Computed values

crystal & symmetry & system & method & remark & result & lab value \\
\hline
In4TeSeS2 & P3m1 & - & PET-OMat-S+D3(BJ) (machine-learned potential) & - & bulk modulus 28 GPa & - \\
CoPd & Pm$\bar{3}$m & on the lattice of CoFe & r²SCAN+rVV10 & doubtful & mean Fermi velocity 4.347 10⁵ m/s & - \\
Hf$_2$TiVN$_4$ & P2/m & -0.8% biaxial strain in the (001) plane & DFT (PBE) & - & density of states within about 0.4 eV of the Fermi level 0.367 states/eV per atom; largest spin moment on one atom 1.146 μB; energy relative to the unstrained cell 2.061 meV/atom; mean in-plane stress, positive in tension -4.006 GPa & - \\
TaZrCN & P3m1 & +2.4% uniaxial strain along [1-100] & WC & - & density of states within about 0.2 eV of the Fermi level 0.719 states/eV per atom; mean Fermi velocity 2.963 10⁵ m/s & - \\
LuOBiS$_2$ & P4/nmm & on the lattice of LaOBiS2 & DFT (PBE) & - & hole mass (harmonic mean over directions) 0.272 m_e & - \\
NbSnSe4 & - & sheet & DFT (PBE) & - & density of states within about 0.2 eV of the Fermi level 0.397 states/eV per atom & - \\
GaB$_2$N$_2$P & Cm & at 5 GPa & rev-vdW-DF2 & - & lattice constant a 13.99 Å; lattice constant b 2.922 Å; lattice constant c 7.649 Å; density 3.550 g/cm³; mean distance to the nearest neighbour 1.544 Å; shortest distance from Ga to its first shell of neighbours 1.828 Å & - \\
Ag9InSnBi & P3m1 & +2% biaxial strain in the (0001) plane & DFT (PBE) & - & lattice constant a 6.202 Å; lattice constant c 7.290 Å; density 9.664 g/cm³; mean distance to the nearest neighbour 2.976 Å; shortest distance from Sn to its first shell of neighbours 2.975 Å; longest distance from Sn to its first shell of neighbours 3.102 Å & - \\
In2PAs & P-4m2 & - & DFT (r2SCAN) & - & hole mass (harmonic mean over directions) 0.095 m_e & - \\
Pd6Ge2Si & P-6 & +1% biaxial strain in the (0001) plane & revPBE & - & density of states within about 0.2 eV of the Fermi level 0.218 states/eV per atom & - \\
MgCdO$_2$ & P3m1 & - & DFT (r2SCAN) & - & calculated band gap 1.3 eV & - \\
CaMnF$_5$ & C2/c & - & PBE+U & - & net magnetic moment 0.0 μB/atom & - \\
ZnSiN$_2$ & P3m1 & +1.2% biaxial strain in the (0001) plane & B3LYP & - & calculated band gap 2.2 eV & - \\
TaMo$_3$S$_8$ & Imm2 & - & GFN1-xTB (tight binding) & - & density of states within about 0.4 eV of the Fermi level 0.320 states/eV per atom & - \\
KSn$_4$P$_3$O$_{12}$ & R3c & +1.2% biaxial strain in the (0001) plane & DFT (PBE) & - & hole mass (harmonic mean over directions) 2.403 m_e; energy relative to the unstrained cell -0.082 meV/atom; mean in-plane stress, positive in tension 0.272 GPa & - \\
Zr$_2$TiSe$_6$ & P$\bar{3}$m1 & - & DFT (PBEsol) & - & calculated band gap 0.0 eV & - \\
Ag$_2$HgSi & F$\bar{4}$3m & - & revPBE & - & density of states within about 0.2 eV of the Fermi level 0.476 states/eV per atom; mean Fermi velocity 7.513 10⁵ m/s & - \\
cubic ReO3 & Pm-3m & +0.5% biaxial strain in the (110) plane & WC & - & mean Fermi velocity 8.705 10⁵ m/s; energy relative to the unstrained cell 0.951 meV/atom; mean in-plane stress, positive in tension 2.262 GPa & - \\
Cd$_3$SeTe$_2$ & C222 & - & TPSS & doubtful: it includes the strain energy of another functional's geometry & formation energy -0.4 eV/atom & - \\
PtFe & Pm$\bar{3}$m & - & SevenNet-l3i5 (machine-learned potential) & not the ground state; without LO-TO splitting & highest zone-center phonon frequency 208 cm-1 & - \\
layered LiCrO2 & R-3m & - & MACE-MPA-0 (machine-learned potential) & not the ground state & lowest optical phonon at the zone centre (negative if imaginary) 152.4 cm⁻¹ & - \\
SnS & P6$_3$/mmc & - & vdW-DF2 & - & calculated band gap 0.0 eV & SnS (Pnma): band gap 1.06 eV (single crystal, 300 K, indirect, XPS and IPES) \\
NbSSe & P$\bar{3}$m1 & P-3m1 order with 10% unlike pairs & DFT (PBE) & doubtful & density of states within about 0.4 eV of the Fermi level 0.679 states/eV per atom & - \\
RbLi2CuO2 & I4mm & - & AM05 & - & volume 14 Å³/atom & - \\
Sc$_3$InGa$_2$N$_6$ & P3m1 & - & PET-OMat-S+D3(BJ) (machine-learned potential) & - & formation energy -1.1 eV/atom & - \\
Y$_2$Mg$_3$Cd$_5$ & Amm2 & - & DFT (r2SCAN) & - & volume 24 Å³/atom & - \\
SnGeS$_3$Se & P1 & +3% biaxial strain in the (001) plane, other dimensions held & DFT (PBEsol) & - & mean electron effective mass 0.33 m_e & - \\
γ-CuI & - & - & DFT (PBEsol) & doubtful & mean electronic relative permittivity 6.659; long-wavelength refractive index (mean over directions) 2.580 & electronic permittivity 4.84, refractive index 2.35 (marshite, at 589 nm) \\
beta-NaFeO2-type MgSiN$_2$ & - & - & DFT (PBEsol) & - & mean electron effective mass 0.36 m_e & - \\
NbP & P-6m2 & - & DFT (PBEsol) & - & density of states within about 0.2 eV of the Fermi level 0.255 states/eV per atom & - \\
WMoS$_4$ & - & 2D sheet, +1.5% biaxial strain in its plane & DFT (PBEsol) & without LO-TO splitting & highest zone-center phonon frequency 453 cm-1 & - \\
RhCu$_5$Al$_2$ & R$\bar{3}$m & - & PET-OMat-S (machine-learned potential) & - & bulk modulus 148 GPa & - \\